We ran DFT-r2SCAN on rhombohedral aluminum carbide (remark: without LO-TO splitting) and found that its highest optical phonon frequency at Γ is 883 cm-1. Experiment gives it a highest zone-centre phonon of 864 cm⁻¹ (the highest of six Raman-active modes, at room temperature, by Raman spectroscopy, on a powder). We ran DFT-HSE06 on ordered Ga0.5Al0.5As0.5Sb0.5 [Pmc21] ((100) biaxial strain, ε = -0.5%) (remark: without LO-TO splitting) and found that its highest optical phonon frequency at Γ is 360 cm-1. We ran DFT-PBEsol on LiAgRh4 [Pmmm] (remark: without LO-TO splitting) and found that its highest optical phonon frequency at Γ is 529 cm-1. When AcSr2NaTe2Se2 [P2/m] (+3% strain along the [010] axis, no transverse cell relaxation) is calculated with DFT-PBEsol (remark: without LO-TO splitting), the highest optical phonon frequency at Γ is 165 cm-1. We ran PET-OMAD-S (machine-learned potential) on tellurium (Te) [R-3] (at 1.5 gigapascals) (remark: without LO-TO splitting) and found that its highest optical phonon frequency at Γ is 130 cm-1. As measured, Te (P3221) at ambient pressure has a highest zone-centre phonon of 141 cm⁻¹ (Raman at room temperature). We ran DFT-r2SCAN on Ti5HfC3 [P31m] (remark: without LO-TO splitting) and found that its highest optical phonon frequency at Γ is 665 cm-1. When TlTeH [P-1] ((100) plane strained biaxially by +1.6%, remaining dimensions unchanged) is calculated with r²SCAN+rVV10 (remark: without LO-TO splitting), the highest optical phonon frequency at Γ is 4344 cm-1. When Al3BN2P2 [Cm] is calculated with DFT-r2SCAN (remark: without LO-TO splitting), the highest optical phonon frequency at Γ is 748 cm-1. When TaSn3C [Pm-3m] is calculated with HISS (remark: without LO-TO splitting), the highest optical phonon frequency at Γ is 401 cm-1. When Pt10RhIr [I4/mmm] ((001) biaxial strain, ε = +3%) is calculated with PET-OMAD-S (machine-learned potential) (remark: without LO-TO splitting), the highest optical phonon frequency at Γ is 208 cm-1. We ran rVV10 on SnSSe [P63mc] (remark: without LO-TO splitting) and found that its highest optical phonon frequency at Γ is 294 cm-1. We ran PET-OMat-S (machine-learned potential) on HgCs2SiSe4 [I-42m] (remark: without LO-TO splitting) and found that its highest optical phonon frequency at Γ is 382 cm-1.